First-principles data

When Be on the Au site (Be(Au)) in cubic Au₃Cu intermetallic (No. 221) (1 in 24) is calculated with r²SCAN-L, the near-Fermi-level density of states (DOS, window half-width ≈ 0.4 eV) is 0.300 states/eV per atom. When Al substituting for Os in Li2OsCl6 (R-3) (1 in 4) is calculated with OFR2, the near-Fermi-level density of states (DOS, window half-width ≈ 0.4 eV) is 0.305 states/eV per atom, the DOS spin polarization near EF is -94.45 %, the total spin magnetic moment of the cell is 7 Bohr magnetons and the maximum site-projected spin moment is 1.604 Bohr magnetons. When the (100) surface of CaMgGe (Pnma) (18.5 Å film) is calculated with DFT-HSE06, the surface energy is 0.86 J/m². We ran HISS on a (110)-oriented surface of tetragonal hafnium zirconium carbide (Hf₃Zr₂C₅) (No. 139) (9.3 Å film) and found that its near-Fermi-level density of states (DOS, window half-width ≈ 0.2 eV) is 0.087 states/eV per atom. When tetragonal rubidium nickel hydride (Rb₂NiH₄) (No. 139) is calculated with DFT-PBEsol, the formation energy from the elements is -0.19 eV/atom. We ran DFT-HSE06 on a (110)-oriented surface of tetragonal Nb₂Au₃ intermetallic (No. 139) (8.1 Å film) (remark: doubtful: it includes the strain energy of another functional's geometry) and found that its surface energy is 1.70 J/m². When a (010) slab of Ti₂Al intermetallic (about 9 Å thick) is calculated with DFT-HSE06, the calculated energy band gap is 0.00 eV. When rhombohedral AsLa₂Te(112̄0) surface (No. 166) (11.0 Å film) is calculated with r²SCAN+SOC, the work function Φ is 2.70 eV. We ran SOGGA11 on Fe on the Rh site (Fe(Rh)) in orthorhombic Zr₅Rh₂Pt intermetallic (No. 69) (1 in 8) and found that its near-Fermi-level density of states (DOS, window half-width ≈ 0.4 eV) is 1.067 states/eV per atom. We ran HSE03 on monoclinic gallium iodide (Ga₂I₃) (No. 14) and found that its calculated smallest direct gap is 2.588 eV. In experiments on undoped GaSe (R3m), the band gap is 2.01 eV (295 K, photoluminescence peak). When Pb on the Ga site (Pb(Ga)) (site 2 of 2) in gamma-GaSe (1 in 14) is calculated with r²SCAN-L, the calculated largest Eg near the Fermi energy is 0.517 eV and the calculated energy gap between occupied and unoccupied states is 0.000 eV. We ran DFT-r2SCAN on a (010)-oriented surface of monoclinic hafnium nickel germanide (Hf₂NiGe₂) (No. 12) (7.8 Å film) and found that its mean nearest-neighbor separation is 2.494 Å, its film thickness t from the outermost nuclear positions is 6.403 Å and its shortest interatomic distance is 2.268 Å. When HfTi3Pt6Ni6 (Fmm2) is calculated with MACE-MPA-0 (machine-learned potential), the volume is 13.9 Å³ per atom. When Nb substituting for Ta in Ta2CSb2 (R-3m) (1 in 14) is calculated with HSE06+D3(BJ), the near-Fermi-level density of states (DOS, window half-width ≈ 0.4 eV) is 0.365 states/eV per atom. We ran DFT (LDA) on a neutral Ge vacancy (site 7 of 11) in SnGe15 (Amm2) (32-atom cell, Sn-rich) (remark: doubtful) and found that its E_f is 1.60 eV. When a (110)-oriented surface of tetragonal Mg₅ZnGa₄ intermetallic (No. 123) (7.0 Å film) is calculated with DFT-r2SCAN (remark: doubtful: the cells may differ in a second way, such as a distortion that only some of them made, so their differences needn't come from the stated change), the work function Φ is 4.03 eV. When monoclinic AsNOTh₂ (No. 10) is calculated with SevenNet-l3i5 (machine-learned potential), the formation energy from the elements is -2.31 eV/atom. We ran DFT (LDA) on Pt on the Ni site (Pt(Ni)) in delta-Al₃Ni₂ (1 in 12) and found that its near-Fermi-level density of states (DOS, window half-width ≈ 0.4 eV) is 0.284 states/eV per atom. We ran PBEsol+D3(BJ) on a (100)-oriented surface of tetragonal CaGa₄ intermetallic (No. 139) (13.0 Å film) and found that its near-Fermi-level density of states (DOS, window half-width ≈ 0.2 eV) is 0.321 states/eV per atom. When a (100)-oriented surface of tetragonal Ta₂Sn intermetallic (No. 139) (8.8 Å film) is calculated with PET-OMAD-S (machine-learned potential), the surface energy is 2.26 J/m². We ran DFT-r2SCAN on a substitutional In impurity (In(Te)) in trigonal Te (No. 152) (1 in 27) and found that its cell length a is 4.574 Å, its c is 5.801 Å, its average nearest-neighbor distance at the 2-coordinate dopant site is 2.947 Å and its per-atom volume change ΔV/V0 is -3.741 %. We ran DFT-r2SCAN on a neutral vacancy on the Zn sublattice (V(Zn)) (site 2 of 2) in trigonal Hg₂SeTe₃Zn₂ (No. 156) (32-atom cell) and found that its mean outward displacement of first-shell atoms from the defect site is -0.113 Å and its greatest distance moved by any host atom is 0.146 Å. When orthorhombic magnesium tantalum nitride (MgTa₂N₄) (No. 63) is calculated with DFT-HSE06, the calculated largest Eg near the Fermi energy is 1.295 eV and the calculated energy gap between occupied and unoccupied states is 1.295 eV. We ran optPBE-vdW on Ti on the Nb site (Ti(Nb)) in tetragonal NbCuIn₂ intermetallic (No. 123) (1 in 8) and found that its substitution energy is -0.62 eV. When a neutral Au vacancy (next to 1 Au, 1 Cu and 6 Sn) in CoAu2CuSn4 (P3m1) (32-atom cell) is calculated with DFT-HSE06, the near-Fermi-level density of states (DOS, window half-width ≈ 0.4 eV) is 0.372 states/eV per atom. When neutral Rh on the Si site (Rh(Si)) in tetragonal niobium rhodium silicide (NbRh₅Si) (No. 123) (28-atom cell) is calculated with DFT-PBEsol, the near-Fermi-level density of states (DOS, window half-width ≈ 0.4 eV) is 0.899 states/eV per atom. When neutral Kr at an interstitial site (Krᵢ) in tetragonal magnesium silicide (Mg₃Si₂) (No. 127) (40-atom cell, Si-rich) is calculated with r²SCAN+SOC (remark: doubtful: it includes the strain energy of another functional's geometry), the E_f is 4.43 eV. We ran DFT-PBEsol on a neutral vacancy on the W sublattice (V(W)) (site 3 of 3) in monoclinic tantalum niobium tungsten carbide (Ta₂NbW₃C₆) (No. 8) (24-atom cell) and found that its near-Fermi-level density of states (DOS, window half-width ≈ 0.4 eV) is 0.475 states/eV per atom. When Zn on the Mg site (Zn(Mg)) (site 1 of 2) in trigonal magnesium scandium oxide (Mg₃Sc₉O₂) (No. 164) (1 in 6) is calculated with r²SCAN+rVV10, the near-Fermi-level density of states (DOS, window half-width ≈ 0.4 eV) is 0.848 states/eV per atom. We ran DFT-r2SCAN on orthorhombic MgPb₂SSe₂ (No. 44) and found that its direction-averaged hole mass mh (harmonic mean) is 0.238 m_0. When neutral As on the Sb site (As(Sb)) (site 4 of 4) in monoclinic As₃In₈PSb₄ (No. 6) (32-atom cell, from the pure elements) is calculated with DFT-PBEsol, the E_f is -0.24 eV. When a neutral Ba vacancy in Ba2CuO2F (R-3m) (42-atom cell, from the pure elements) is calculated with DFT-PBEsol, the E_f is 6.00 eV.